## YAlN2 [R-3m], at 12 GPa
PBEsol results
harmonic average of the effective mass of holes over crystal directions: 0.448 m0

## PbZrS3 [No. 62], -3.6% biaxial strain in (010), no Poisson relaxation
PBE results
average nearest-neighbour interatomic distance: 2.582 Å
minimum distance from S to its nearest neighbors: 2.493 Å
longest S bond length in the first coordination shell: 2.931 Å

## MoSSe [No. 164], +1.5% [0001] uniaxial strain
PBE+D3(BJ) results
volume per atom: 18.7 Å3/atom

## Sn2Si6C7Ge [No. 156], ε_biax = +0.8% in the (0001) plane
PET-MAD-S 1.6 (machine-learned potential) results
volume per atom: 12.9 Å3/atom

## CoPtNi [No. 156]
r²SCAN results
total magnetic moment per atom: 0.96 μ_B/atom

## Sr3ScFeO6 [R-3c]
PBE+U results
lattice parameter along the a axis: 9.833 Å
lattice parameter c: 11.08 Å

## TiW [No. 65], +3% strain along the [010] axis, no transverse cell relaxation
PET-MAD-S 1.6 (machine-learned potential) results
lowest zone-center optical phonon frequency (negative if imaginary): 149.4 1/cm

## LiAuS [No. 70], ε_biax = +3% in the (100) plane
HSE06@PBE results
calculated minimum direct energy gap: 2.113 eV

## ScLuAl2O6 [No. 123]
PBE results
harmonic average of the effective mass of holes over crystal directions: 0.697 m0

## LaAgOSe [No. 109]
SevenNet-0 (machine-learned potential) results
lowest zone-center optical phonon frequency (negative if imaginary): -71.77 1/cm

## ScVHg [No. 107]
PBEsol results
remark: not the ground state
DOS within ~0.2 eV of EF: 0.942 states/eV per atom
mean Fermi speed: 2.426 10⁵ m/s
electron spin polarization in an energy window around EF: 22.95 %
maximum spin magnetic moment on a single atom: 0.604 μB

## CsCl-type AgZn
PBE results
elastic stiffness c44: 54.32 GPa
νH: 0.393
measured: C44 = 54.8 GPa (ultrasonic pulse-echo data of Matsuo 1980)

## Si3Ge3N8 [No. 5]
r²SCAN results
conduction-band effective mass: 0.37 m0

## Sr3V4O9 [No. 5]
r²SCAN results
total magnetic moment per atom: 0.50 μ_B/atom

## GaAlSb2 [No. 8], +1.2% [100] uniaxial strain
PBEsol results
lattice parameter along the a axis: 14.57 Å
length of lattice vector b: 4.338 Å
lattice parameter c: 15.00 Å
density ρ: 4.846 g cm⁻³
average nearest-neighbour interatomic distance: 2.658 Å
minimum distance from Ga to its nearest neighbors: 2.652 Å

## SrBi2O4, two-dimensional crystal, both in-plane lattice constants changed by +1.5%
PBE+D3 results
conduction-band effective mass: 0.75 m0

## Ti2RuCu [No. 99]
AM05 results
DOS within ~0.2 eV of EF: 0.921 states/eV per atom
mean Fermi speed: 2.734 10⁵ m/s

## SnSi7C8 [Cm], at 6 GPa
PET-OMat-S+D3(BJ) (machine-learned potential) results
volume per atom: 10.6 Å3/atom

## In4PAs3 [No. 215], +0.8% [111] uniaxial strain
PBEsol results
volume per atom: 27.6 Å3/atom

## Ni3Au3Sn2 [Pm]
LAK results
remark: doubtful: it includes the strain energy of another functional's geometry
formation energy: 0.14 eV per atom

## delta-TiH2 [Fm-3m]
PET-OMat-S (machine-learned potential) results
formation energy: -0.51 eV per atom
measured: formation enthalpy = -140 kJ/mol, or -0.483 eV per atom

## Sn6SiC5 [No. 8]
PBEsol results
volume per atom: 18.1 Å3/atom

## fcc Ta
AM05 results
volume per atom: 18.2 Å3/atom
measured: Ta (P-421m): volume = 18.41 Å³/atom (diffraction)

## HfTaGeO6 [No. 44]
r²SCAN results
calculated electronic band gap: 0.00 eV